{"formula": "orthorhombic InAl₂Sb₂As", "sg": "Imm2", "xc": "DFT-LDA", "volume [Å³ per atom]": 27.8}
{"formula": "trigonal ordered Hf₀.₅Zr₀.₅S₂", "sg": "P3̄m1", "case": "pressurized to 1 GPa", "xc": "PBE+D3(BJ)", "calculated smallest direct gap [eV]": 1.350}
{"formula": "tetragonal Cu₂HgSnSe₄", "sg": "I4̄", "case": "under biaxial strain of +1% in the (001) plane", "experimental value": "unstrained Cu2HgSnSe4 (I-42m): volume 24.25 Å³/atom (diffraction)", "xc": "DFT (PBE)", "volume [Å³ per atom]": 25.8}
{"formula": "rhombohedral LaScB₂S₆", "sg": "R3̄", "xc": "SCAN", "electron effective mass [electron masses]": 1.07}
{"formula": "tetragonal ordered Hf₀.₅Zr₀.₅N", "sg": "P4mm", "xc": "PET-MAD-S 1.6 (machine-learned potential)", "elastic constant C44 [GPa]": 98.60, "Poisson's ratio (Hill average)": 0.245, "longitudinal speed of sound in a polycrystal [km/s]": 6.171, "transverse speed of sound in a polycrystal [km/s]": 3.584, "elastic Debye temperature [K]": 518.6}
{"formula": "tetragonal ordered InAs₀.₅Sb₀.₅", "sg": "P4̄m2", "xc": "DFT (PBEsol)", "remark": "without LO-TO splitting", "highest zone-center phonon [cm⁻¹]": 196}
{"formula": "orthorhombic TaNbCo₆Al₄", "sg": "Pmm2", "xc": "PET-OMat-S (machine-learned potential)", "formation energy [eV per atom]": -0.42}
{"formula": "TiPd3", "sg": "Pm-3m", "case": "on the lattice of TiRh3", "xc": "DFT (PBEsol)", "mean Fermi velocity [10⁵ m/s]": 2.704}
{"formula": "trigonal SnReS₄", "sg": "P3m1", "case": "pressurized to 1 GPa", "xc": "rev-vdW-DF2", "lattice constant a [Å]": 3.513, "lattice constant c [Å]": 11.23, "density [g/cm³]": 5.991, "mean distance to the nearest neighbour [Å]": 2.486, "shortest distance from Re to its first shell of neighbours [Å]": 2.425, "longest distance from Re to its first shell of neighbours [Å]": 2.429}
{"formula": "tetragonal ordered Cs₀.₆Na₀.₄Br", "sg": "I4/mmm", "xc": "PET-MAD-S 1.6 (machine-learned potential)", "formation energy [eV per atom]": -1.92}
{"formula": "tetragonal ordered Hf₀.₇₅Zr₀.₂₅O₂", "sg": "I4̄2m", "case": "(100) in-plane biaxial strain of +2.4%, no out-of-plane cell relaxation", "xc": "DFT (PBE)", "remark": "doubtful", "electron effective mass [electron masses]": 1.49}
{"formula": "trigonal PbGa₄Te₇", "sg": "P3̄m1", "case": "under biaxial strain of -1.5% in the (0001) plane", "xc": "PBE+D3(BJ)", "strain normal to the (0001) plane [%]": 1.915}
{"formula": "orthorhombic InGa₂P₃", "sg": "C222₁", "xc": "r2SCAN meta-GGA", "calculated smallest direct gap [eV]": 1.765}
{"formula": "orthorhombic Pb₂HfTiO₆", "sg": "Imm2", "xc": "DFT (PBE)", "volume [Å³ per atom]": 13.8}
{"formula": "tetragonal ordered InP₀.₅As₀.₅", "sg": "P4̄m2", "xc": "PBE+D3", "volume [Å³ per atom]": 27.4}
{"formula": "monoclinic Cd₂Si₂As₃I₃", "sg": "Cm", "xc": "DFT-LDA", "volume [Å³ per atom]": 25.3}
{"formula": "SnS₂", "case": "nanosheet, uniaxial ε = +4% along the shortest lattice translation", "xc": "DFT (PBE)", "remark": "without LO-TO splitting", "highest zone-center phonon [cm⁻¹]": 334}
{"formula": "orthorhombic In₂GaAlAs₄", "sg": "Pmm2", "case": "[100]–[001] shear strain: +2.4%", "xc": "DFT (PBE)", "energy relative to the unstrained cell [meV/atom]": 1.880, "shear stress [GPa]": 0.951}
{"formula": "hexagonal ordered Si₀.₅Sn₀.₅", "sg": "P6₃mc", "case": "+2% strain applied along the [11̄00] axis", "xc": "GFN1-xTB (tight binding)", "remark": "without LO-TO splitting", "highest zone-center phonon [cm⁻¹]": 360}
{"formula": "cubic LiRhAl₂", "sg": "Fm3̄m", "experimental value": "volume 13.35 Å³/atom (diffraction)", "xc": "SCAN", "volume [Å³ per atom]": 13.3}
{"formula": "rhombohedral CdSnO₃", "experimental value": "band gap 3.07 eV (ilmenite)", "xc": "DFT (PBE)", "calculated smallest direct gap [eV]": 1.274}
{"formula": "tetragonal NiCuAl₂", "sg": "P4/mmm", "case": "under biaxial strain of -3% in the (110) plane", "xc": "r2SCAN meta-GGA", "calculated band gap [eV]": 0.00}
{"formula": "trigonal Cd₆S₅Se", "sg": "P3m1", "xc": "Stillinger-Weber (force field)", "elastic constant C44 [GPa]": 36.97, "Poisson's ratio (Hill average)": 0.229, "longitudinal speed of sound in a polycrystal [km/s]": 4.745, "transverse speed of sound in a polycrystal [km/s]": 2.815, "elastic Debye temperature [K]": 316.1}
{"formula": "Ca3Cu2O4Cl2", "sg": "I4/mmm", "case": "+0.5% biaxial strain in the (001) plane", "xc": "DFT (PBEsol)", "energy relative to the unstrained cell [meV/atom]": 0.643, "mean in-plane stress, positive in tension [GPa]": 1.461}